DFT results

Within r²SCAN, Pb$_2$BO$_3$Br [P321, #150] is found to have a volume of 20.9 Å³/atom.
Within MACE-MPA-0 (machine-learned potential), InGa3P2Sb2 [Cmm2] (remark: without LO-TO splitting) is found to have a top optical phonon of 321 cm-1.
Within PBEsol, Nb$_4$Pd$_3$ [P6/mmm, #191] is found to have a lowest optical phonon at the zone centre (negative if imaginary) of 90.83 cm⁻¹.
Within HSE06+D3(BJ), magnesium telluride [P-3m1, #164] is found to have a volume of 30.6 Å³/atom. As measured, MgTe (P63mc) has a volume of 33.00 Å³/atom (diffraction).